- InGeS3 (C2/m): HSE06+D3(BJ) calculated band gap 1.5 eV
- Y6In2CN (P4/mmm): DFT-HSE06 calculated band gap 0.0 eV
- LaH2Br (R-3m): revM06 calculated band gap 5.0 eV
- NbS (P-6m2), +0.75% biaxial strain in the (0001) plane: DFT-r2SCAN calculated band gap 0.0 eV
- Ga4BPAs4 (Imm2), +2% isotropic strain within the (100) plane: GW (G0W0 from r2SCAN) calculated band gap 0.9 eV
- Tl3ClBr2 (P-3m1): DFT-HSE06 calculated band gap 3.1 eV
- Ca2Rh (Fm-3m): OFR2 calculated band gap 0.0 eV
- Pt2GeSi (Pmc21): revTPSS calculated band gap 0.0 eV
- Au, -2.4% strain applied along the [110] axis: DFT-HSE06 calculated band gap 0.0 eV [expt.: unstrained Au (Fm-3m): band gap = 0 eV (a metal, no gap)]
- Cd3PtGa3Ge2 (P-62m), at 9 gigapascals: DFT-HSE06 calculated band gap 0.0 eV
- Sb6TeSe3 (Pm), +3.6% isotropic strain within the (100) plane: SCAN calculated band gap 0.0 eV
- LuTiTaO6 (P-31c): MN15 calculated band gap 6.8 eV
- C2N2O (Pbca): DFT-r2SCAN calculated band gap 5.6 eV
- Cu4In2Al2S6TeSe (P1), at 1 gigapascals: r2SCAN0 calculated band gap 2.8 eV
- BaSr2CaS4 (Cmmm): WC calculated band gap 2.1 eV
- Ti5Mo4Ni (P4/mmm): SOGGA calculated band gap 0.0 eV
- ZnSiP2 (Pna2_1), -0.75% strain applied along the [100] axis: DFT-HSE06 calculated band gap 2.2 eV [expt.: unstrained ZnSiP2 (chalcopyrite, I-42d): band gap = 2.15 eV (single crystal, 77 K, pseudodirect, lowest of three valence bands, polarized optical absorption)]
- AlN (F-43m), +3% shear, axes [110] and [001]: DD-RSH-CAM calculated band gap 5.3 eV [expt.: unstrained AlN (zincblende, F-43m): band gap = 5.4 eV (298 K)]
- Sr2SnO4 (P2_1/c), -0.8% strain applied along the [010] axis: mBEEF calculated band gap 3.1 eV [expt.: unstrained Sr2SnO4 (Cmce): optical gap = 4.6 eV (roughly, at an unstated temperature, by optical absorption)]
- In4GaAsSb4 (Imm2), +1.6% isotropic strain within the (001) plane: DFT-HSE06 calculated band gap 0.0 eV
- 3R graphite (C), at 8 gigapascals: r2SCAN+rVV10 calculated band gap 0.0 eV [expt.: C (phase not stated) at ambient pressure: band gap = 5.48 eV (extrapolated to 0 K)]
- TiAl3-type Pd3In (I4/mmm), +3.6% shear, axes [100] and [001]: vdW-DF calculated band gap 0.0 eV
- NaGaO2 (R-3m), on the lattice of AgGaO2: DFT-HSE06 calculated band gap 2.7 eV
- RbF (Fm-3m), lattice parameters set to CsF values: PBE0 calculated band gap 7.8 eV [expt.: unstrained RbF (NaCl structure, Fm-3m): band gap = 10.3 eV]